crystal & space group & functional & remark & result & observed \\
\hline
P$_5$S & Pm & DFT-HSE06 & - & calculated lowest direct bandgap 1.22 eV & - \\
LaRuGeH & P4/nmm & phonons alone in PBEsol, at 300 K & - & electron mean free path at 300 K 6.7 nm & - \\
Mg2WRe2O12 & C2/c & DFT-r2SCAN & - & formation energy -2.23 eV per atom & - \\
Sr$_6$C$_{20}$P$_3$ & P$\bar{1}$ & DFT-r2SCAN & - & calculated electronic band gap 0.00 eV & - \\
HfTa$_{15}$O$_{35}$ & Pm & r2SCAN, from the optical spectrum & - & Drude plasma energy ħω_p 1.17 eV & - \\
Li$_2$AgBi & Fm$\bar{3}$m & r2SCAN, for the best-conducting or the mean polarisation & above a zero of ε1 at 1.09 eV that is too damped to count & first plasmon energy E$_p$ (best-conducting or mean polarisation) 11.91 eV & - \\
SrPt$_2$Si$_2$ & P4/nmm & DFT-r2SCAN & - & net magnetization 0.00 μB/atom & - \\
Li$_{12}$SrHg & Fm$\bar{3}$c & DFT-r2SCAN & - & ρ 1.92 g cm⁻³; energy relative to competing phases 8 meV/atom; atomization energy per atom 1.59 eV per atom; electronic density of states at the Fermi level N(E$_F$) 0.46 per eV per atom & - \\
ZrTaCN & R3m & DFT-r2SCAN & - & net magnetization 0.00 μB/atom & - \\
Sc$_2$GeB$_2$ & Cmmm & DFT-PBEsol & - & logarithmic average phonon frequency ω$_{log}$ 33.4 meV; clean-limit London penetration depth 62 nm; intrinsic coherence length ξ$_0$ 625 nm; superconducting gap variation over the Fermi surface 125 %; λ$_{ep}$⟨(ħω)²⟩ 794 meV² & - \\
Ti3Mo3Ge2 & R32 & r2SCAN+rVV10 & - & volume 15.2 Å3/atom & - \\
RbNbB$_6$O$_{12}$ & R$\bar{3}$c & r2SCAN+rVV10 & - & ρ 3.18 g cm⁻³; energy relative to competing phases 38 meV/atom; atomization energy per atom 6.63 eV per atom & - \\
copper indium ditelluride & I$\bar{4}$2d & DFT-r2SCAN & - & maximum eigenvalue of the hole effective-mass tensor 0.541 m0; vertical energy spacing from the valence band edge to the next band below 0.00 eV; mean effective mass m* of the heavier charge carrier 0.52 m0 & hole mass = 0.78 m_e (single crystal, density-of-states mass from hole concentration against temperature) \\
HgAlS$_2$ & C2/m & r2SCAN+D4 & - & ρ 5.13 g cm⁻³; energy relative to competing phases 24 meV/atom & - \\
BaPdBi$_2$ & P4/nmm & r2SCAN+rVV10 & - & net magnetization 0.00 μB/atom & - \\
molybdenum sulfoselenide & R3m & HSE06+D3 & - & volume 17.7 Å3/atom & - \\